Simulation summary

We ran DFT-LDA on the (10-10) surface of Zr3CN2 (P-3m1) (11.3 Å film) (remark: doubtful: it includes the strain energy of another functional's geometry) and found that its E_surf is 3.13 J/m².
In experiments on Mg0.5Zn0.5O (alloy, P63mc), the band gap is 4.5 eV (film). We ran DFT (PBE) on the (010) surface plane of ordered Mg0.5Zn0.5O (No. 26) (t_film = 17.0 Å) and found that its calculated E_g^dir is 2.026 eV.
We ran DFT (PBE) on ordered Cd0.5Mg0.25Zn0.25Te (No. 82) and found that its orientationally averaged effective hole mass (harmonic average) is 0.222 mₑ, its G_VRH is 14.79 GPa, its Young's modulus (Voigt–Reuss–Hill average) is 39.14 GPa, its maximum phonon frequency at Γ (simulation cell) is 244.5 cm⁻¹, its enthalpy of mixing ΔH_mix from the I-42d end members CdZnTe2 and CdMgTe2 is 3.221 meV per atom and its isotropic Poisson ratio (VRH) is 0.323.
When a Li(i)⁰ center in ScGa2N3 (No. 156) (cell size N_atoms = 48) is calculated with HSEsol (remark: doubtful), the net spin magnetization integrated over the cell is 0.500 μ_B and the highest spin moment of any atom is 0.036 μ_B.
When a P(C) center in carbon (No. 69) (1-in-48 replacement) is calculated with DFT-LDA (remark: doubtful: the moment doesn't fit the electron count, so bands are partly filled on this k-mesh), the net spin magnetization integrated over the cell is 0.505 μ_B and the highest spin moment of any atom is 0.039 μ_B.
When the (100) surface plane of orthorhombic palladium monosilicide (t_film = 11.1 Å) is calculated with rev-vdW-DF2 (remark: doubtful: it includes the strain energy of another functional's geometry), the E_surf is 1.78 J/m².
When the (010) surface plane of WSiGe (No. 65) (t_film = 8.0 Å) is calculated with RPBE, the density of states N(E) averaged over approximately E_F ± 0.2 eV is 0.453 states/eV per atom.
We ran DFT (PBEsol) on Mn substituting for Mo (site 1 of 2) in MoN (P63/mmc) (6.25% Mn) and found that its density of states N(E) averaged over approximately E_F ± 0.4 eV is 0.425 states/eV per atom, its spin polarization near E_F is 12.73 %, its net spin magnetization integrated over the cell is 2.771 μ_B and its highest spin moment of any atom is 2.728 μ_B.
We ran DFT (PBEsol) on an In(Ge) center in ordered Sn0.5Ge0.5S2 (No. 82) (1-in-5 replacement) and found that its highest spin moment of any atom is 0.075 μ_B.
When the (100) surface plane of La3Pb7 (No. 65) (t_film = 9.5 Å) is calculated with PBE+D3(BJ) (remark: doubtful: it includes the strain energy of another functional's geometry), the E_surf is 0.92 J/m².
When the (110) surface plane of CsCl-type iron monoaluminide (t_film = 8.1 Å) is calculated with DFT (PBE), the net spin moment is 0.74 Bohr magnetons per atom.
When a Sb(Se) center in NbWS2Se2 (No. 187) (1-in-8 replacement) is calculated with PBE+D3(BJ), the unit cell dimension a is 3.288 Å, the cell length c is 12.26 Å, the mean distance between the dopant and its 3 nearest neighbours is 2.811 Å and the atomic volume change ΔΩ/Ω_0 is -0.240 %.
When Ga substituting for Ti in Ba2ZrTiO6 (Amm2) (1 in 4) is calculated with r2SCAN meta-GGA (remark: doubtful), the net spin magnetization integrated over the cell is 0.341 μ_B and the highest spin moment of any atom is 0.047 μ_B.
When the (110) surface plane of CoAl7 (No. 10) (t_film = 7.2 Å) is calculated with DFT (PBEsol) (remark: doubtful), the density of states N(E) averaged over approximately E_F ± 0.2 eV is 0.574 states/eV per atom.
When ordered CdGe0.5Si0.5O3 (No. 14) is calculated with mBJ, the orientationally averaged effective hole mass (harmonic average) is 1.716 mₑ.
When MgZn3F8 (Immm) is calculated with DFT-LDA, the calculated largest spacing between adjacent energy levels near the Fermi level is 3.826 eV and the calculated energy of the lowest unoccupied state relative to the highest occupied state is 3.826 eV.